Calculated properties

Sn2HfF8, neutral Sn vacancy in a sheet, 33-atom cell; r2SCAN+D3(BJ); ionization energy: 7.41 eV
NbWO4 (I41md); HSEsol; density of states within about 0.4 eV of the Fermi level: 0.259 states/eV per atom
PtPdNi4 (F-43m); HSE06 (remark: doubtful: the run may have ended in a false, metastable or unconverged electronic or spin state); density of states within about 0.4 eV of the Fermi level: 0.458 states/eV per atom; spin polarisation near the Fermi level: -59.27 %; largest spin moment on one atom: 0.873 μB
La2RhPtP2 (P-6m2); SevenNet-l3i5 (machine-learned potential); bulk modulus: 113 GPa
Sc2NiIn2Sn4(100) surface (Cmmm), film thickness 4.2 Å; PET-MAD-S 1.6 (machine-learned potential); surface energy: 0.92 J/m²
TiTa6Nb2 (P-3m1); HSE06; theoretical band gap: 0.00 eV
Fe3S4 (iron(II,III) sulfide) (C2/m); GGA-PBEsol (remark: doubtful: it relaxed to a cell whose proportions differ from the given one's by over 8%); magnetic moment: 0.11 μB per atom; vs experiment: Fe3S4 (Fd-3m): saturation moment per atom = 0.4843 μB (powder, 10 K, magnetometry)
LaSe2 (lanthanum diselenide) (C2/m); r²SCAN; lattice constant a: 8.397 Å; lattice constant b: 5.393 Å; lattice constant c: 7.998 Å
ZrNiSi (I4/mmm); optB86b-vdW (remark: doubtful: it includes the strain energy of another functional's geometry); formation energy: -0.85 eV per atom
NaICl2(10-10) surface (P63/mmc), film thickness 11.4 Å; vdW-DF3-opt2 (remark: doubtful: it includes the strain energy of another functional's geometry); surface energy: 0.16 J/m²
NiCu2Si(100) surface (I-4m2), film thickness 5.4 Å; r²SCAN; work function: 4.78 eV
MoWO6 (P4mm), Ta-on-W substitution, 1/4 substitution; r²SCAN; lattice constant a: 5.323 Å; lattice constant c: 4.007 Å; mean distance from the doped site to its 5 nearest neighbours: 1.936 Å; change in volume per atom: 0.882 %